- CsScBr2Cl in P4/mmm, no. 123, +2.25% biaxial strain in the (110) plane: DFT-PBEsol a-axis length 5.373 angstrom, length of lattice vector c 5.165 angstrom, crystal density 4.159 g cm⁻³, mean nearest-neighbour distance 2.852 angstrom, minimum distance from Sc to its nearest neighbors 2.582 angstrom, d_max from Sc to its first coordination shell 2.686 angstrom
- K2As2SnS6 in P-3, no. 147: DFT-PBEsol a-axis length 6.661 angstrom, length of lattice vector c 7.217 angstrom, crystal density 3.228 g cm⁻³, mean nearest-neighbour distance 2.466 angstrom, minimum distance from S to its nearest neighbors 2.279 angstrom, d_max from S to its first coordination shell 2.563 angstrom; vs experiment: a = 6.717, c = 7.204 Å (single crystal, single-crystal X-ray diffraction); K2As2SnS6 (phase not stated): density = 3.18 g/cm³ (calculated from X-ray cell)
- Ni3Zn3GaSb in Amm2, no. 38: DFT-PBEsol a-axis length 4.225 angstrom, length of lattice vector b 5.411 angstrom, length of lattice vector c 9.409 angstrom, crystal density 8.704 g cm⁻³, mean nearest-neighbour distance 2.504 angstrom, minimum distance from Ga to its nearest neighbors 2.476 angstrom
- NbV2In in Ama2, no. 40, -1.5% biaxial strain in the (001) plane: DFT-PBE a-axis length 4.996 angstrom, length of lattice vector b 6.760 angstrom, length of lattice vector c 7.822 angstrom, crystal density 7.785 g cm⁻³, mean nearest-neighbour distance 2.611 angstrom, minimum distance from Nb to its nearest neighbors 2.573 angstrom
- ErZr2V3B5 in P63/mmc, no. 194: DFT-PBE a-axis length 3.622 angstrom, length of lattice vector c 27.41 angstrom
- SnFeGe in Ima2, spins alternating (001) planes: DFT-PBEsol a-axis length 5.062 angstrom, length of lattice vector b 6.187 angstrom, length of lattice vector c 6.159 angstrom, crystal density 8.512 g cm⁻³, mean nearest-neighbour distance 2.590 angstrom
- Fe3Sn2 in R-3m, no. 166: DFT-PBEsol a-axis length 5.248 angstrom, length of lattice vector c 19.44 angstrom, crystal density 8.702 g cm⁻³, mean nearest-neighbour distance 2.569 angstrom; vs experiment: a = 5.344, c = 19.845 Å (rhombohedral)
- ε-Au3In, +1.6% uniaxial strain along [100]: DFT-PBEsol a-axis length 4.782 angstrom, length of lattice vector b 5.841 angstrom, length of lattice vector c 5.132 angstrom, crystal density 16.35 g cm⁻³, mean nearest-neighbour distance 2.912 angstrom, minimum distance from In to its nearest neighbors 2.921 angstrom; vs experiment: Au3In (Pmmn): a = 4.746, b = 5.864, c = 5.168 Å (X-ray diffraction, on the paper's own axes)
- Hf2ZrTiN4 in Cmmm, no. 65, at 2 GPa: DFT-PBEsol a-axis length 6.265 angstrom, length of lattice vector b 8.864 angstrom, length of lattice vector c 3.140 angstrom, crystal density 10.52 g cm⁻³, mean nearest-neighbour distance 2.191 angstrom, minimum distance from N to its nearest neighbors 2.164 angstrom
- SnPt2Se6 in P-3m1, no. 164, +2% biaxial strain in the (0001) plane: r2SCAN+D3(BJ) a-axis length 3.833 angstrom, length of lattice vector c 16.18 angstrom, crystal density 7.926 g cm⁻³, mean nearest-neighbour distance 2.596 angstrom, minimum distance from Se to its nearest neighbors 2.534 angstrom, d_max from Se to its first coordination shell 2.716 angstrom
- Nb8CN7 in C2/m, no. 12: DFT (r2SCAN) a-axis length 10.34 angstrom, length of lattice vector b 5.972 angstrom, length of lattice vector c 7.582 angstrom, crystal density 8.274 g cm⁻³, mean nearest-neighbour distance 2.203 angstrom, conventional unit cell angle β 133.0 °
- Mo2GeSi3 in Amm2, no. 38, +0.8% uniaxial strain along [100]: DFT (r2SCAN) a-axis length 4.608 angstrom, length of lattice vector b 4.571 angstrom, length of lattice vector c 7.903 angstrom, crystal density 6.957 g cm⁻³, mean nearest-neighbour distance 2.599 angstrom, minimum distance from Mo to its nearest neighbors 2.605 angstrom
- TaNb2WC2 in P3m1, no. 156, P3m1 order with 20% unlike pairs: DFT-PBE a-axis length 3.116 angstrom, length of lattice vector c 9.753 angstrom, crystal density 11.64 g cm⁻³, mean nearest-neighbour distance 2.171 angstrom
- Al2PSb in P3m1, no. 156, at 3 GPa: DFT (LDA) a-axis length 4.014 angstrom, length of lattice vector c 6.654 angstrom, crystal density 3.696 g cm⁻³, mean nearest-neighbour distance 2.408 angstrom, mean distance between the aluminum site and the 4 closest atoms 2.476 angstrom
- BAs in P63/mmc, no. 194: rev-vdW-DF2 a-axis length 3.389 angstrom, crystal density 3.892 g cm⁻³, mean nearest-neighbour distance 1.956 angstrom; vs experiment: BAs (F-43m): density = 5.22 g/cm³
- Ge3SiO8 in R-3, no. 148, +1.2% biaxial strain in the (0001) plane: DFT-PBEsol a-axis length 6.616 angstrom, length of lattice vector c 8.116 angstrom, crystal density 6.055 g cm⁻³, mean nearest-neighbour distance 1.871 angstrom, minimum distance from O to its nearest neighbors 1.839 angstrom, d_max from O to its first coordination shell 1.970 angstrom